First-principles data

| compound | space group | case | functional | remark | result | measured |
|---|---|---|---|---|---|---|
| RbSbF6 | R-3 | - | r²SCAN+rVV10 | - | formation enthalpy -2.83 eV per atom | - |
| HfTi2C2(01-18) surface | R-3m | - | PBEsol | - | surface energy per unit area 2.05 J/m^2 | - |
| Yb2Fe3O7 | P6_3/mmc | - | r²SCAN | - | cell volume per atom 12.2 Å³/atom | - |
| Ba2GeSe | Cmcm | - | r²SCAN | - | crystal density 4.96 g/cc; formation energy with respect to competing phases 36 meV per atom; E_coh per atom 4.14 eV per atom; DOS(E_F) 0.21 per eV per atom | - |
| Hf16Ti16C32N | Cm | without spin polarization | r²SCAN | - | cell volume per atom 11.3 Å³/atom | - |
| LaBiOS2 | P4/nmm | - | r²SCAN+D4 | - | E_exf per unit area 32.7 meV/Å²; exfoliation energy without dispersion correction 19.3 meV/Å² | - |
| BaSiO3 | R-3m | start: r²SCAN | GW (G0W0 from r²SCAN) | - | calculated band gap E_g 6.37 eV | - |
| Y4RhAl | F-43m | - | r²SCAN | - | cell volume per atom 25.7 Å³/atom | - |
| ScBr3 | P6_3/mmc | V_Br defect | the study of a defect in DD-RSH-CAM (in r²SCAN+rVV10's lattice) | - | DD-RSH-CAM depth of the defect's deepest level from the nearer band edge 0.90 eV; DD-RSH-CAM donor ionisation energy E_CBM − E_D of the anion vacancy 0.90 eV | - |
| Dy2CuGe4O12 | P-1 | - | HSE06 | 4f levels left out | calculated smallest valence-to-conduction band separation at the same k-point 4.60 eV; calculated band gap with SOC 4.28 eV | - |
| LuScO2 | R-3m | - | r²SCAN+rVV10 | - | crystal density 6.65 g/cc; formation energy with respect to competing phases 85 meV per atom; E_coh per atom 6.81 eV per atom; DOS(E_F) 0.17 per eV per atom | - |
| Cu2HgGeTe3S(111) surface | Cm | - | r²SCAN+rVV10 | - | surface energy per unit area 0.48 J/m^2 | - |
| PdTl2As(0001) surface | R3m | - | r²SCAN+rVV10 | - | surface energy per unit area 0.27 J/m^2 | - |
| TmMn4Al8 | I4/mmm | - | r²SCAN | - | r.m.s. velocity on the Fermi surface 3.73 10⁵ m/s | - |
| CaMnO3 | Pnma | - | r²SCAN+U | - | surface oxygen vacancy formation energy 1.34 eV | - |
| Nb3Al2 | P4/mbm | (100) surface | r²SCAN | - | surface energy per unit area 2.42 J/m^2 | - |
| Ba3Sc2O6 | I4/mmm | - | r²SCAN | - | crystal elongation from the Wulff construction 1; flatness of the minimum-surface-energy crystal shape 1.339; dominant facet family's share of the equilibrium crystal shape (ECS) area 39 %; ⟨γ⟩_Wulff 0.73 J/m^2; ΔE_f (5 nm particle) -3.220 eV per atom; Wulff crystal sphericity 0.87 | - |
| Sr4SnN4 | P-1 | - | r²SCAN | - | crystal density 5.01 g/cc; formation energy with respect to competing phases 30 meV per atom; E_coh per atom 3.98 eV per atom | - |
| Sr3Zr2O7 | Fmm2 | - | HSE06 | - | net magnetic moment μ 0.00 μ_B/atom | - |
| Fe6ZnInN2 | Fm-3m | - | r²SCAN+rVV10 | the magnetic order is undecided | largest atomic magnetic moment 2.21 μ_B; magnetisation μ_0M 1.40 T; magnitude of the spin polarisation P at the Fermi energy 79 %; ferromagnetic stabilization energy relative to the lowest competing magnetic order 1 meV per magnetic atom | - |
| Cd2SiO4(111) surface | Fddd | - | r²SCAN | - | ionization potential (IP) 5.36 eV | - |
| Ca3Zn2Ge3 | Cmcm | - | r²SCAN | - | cell volume per atom 21.5 Å³/atom | - |
| RuSe2 | Pa-3 | - | r²SCAN | - | cell volume per atom 17.7 Å³/atom | volume = 17.42 Å³/atom (diffraction) |
| La3CuSiS7 | P6_3 | start: r²SCAN, carriers: both | G0W0 from r²SCAN, with spin-orbit coupling where it matters, at 300 K | - | conduction-band density of states mass from G₀W₀ 0.89 mₑ; hole DOS effective mass (G0W0) 3.47 mₑ | - |
| δ′-SrSiO3 | P21/c | - | r²SCAN+rVV10 | - | cell volume per atom 13.5 Å³/atom | SrSiO3 (C2/c): volume = 14.92 Å³/atom (293 K, diffraction) |
| ordered Ga0.25Al0.75(111) surface | Pm-3m | - | r²SCAN | - | electron work function 4.06 eV | - |
| Hf5NbN6 | C2/m | - | PBEsol | - | formation enthalpy -1.77 eV per atom | - |
| T2-phase Ta5GeB2 | - | - | r²SCAN | - | crystal density 14.64 g/cc; formation energy with respect to competing phases -45 meV per atom; E_coh per atom 7.66 eV per atom; DOS(E_F) 0.30 per eV per atom | - |
| Dy3Cu2Ga3 | Cmcm | (021) surface | r²SCAN | - | surface energy per unit area 1.36 J/m^2 | - |
| W3Cr5(211) surface | Amm2 | - | r²SCAN | - | surface energy per unit area 3.22 J/m^2 | - |
| ZnBeSe2 | I-42d | - | r²SCAN+U, scaled to measurement | - | Mn²⁺ luminescence energy from r2SCAN+U 2.11 eV | - |
| PtSe | P42/m | (120) surface | r²SCAN+rVV10 | - | surface energy per unit area 1.15 J/m^2 | - |